DFT results

Compound  Symmetry  System  observed  Method  Result
tetragonal Ga3P2Sb  I-4m2  +2.4% biaxial strain in (001), no Poisson relaxation  Ga3P2Sb (alloy, F-43m): band gap 1.7 eV (film, spectroscopic ellipsometry)  TASK  computed E_g^dir 1.162 eV
trigonal InCdTlI6  P312  -  -  MACE-MPA-0 (machine-learned potential)  V/N 45.0 Å³ per atom
orthorhombic ordered AlP0.5As0.25Sb0.25  Amm2  (001) plane strained biaxially by +0.75%  -  MGGAC  computed E_g 1.31 eV
AgGa4AlSe8  P-42m  -  -  GGA-PBEsol  Debye temperature Θ_D from the average sound velocity 225.3 K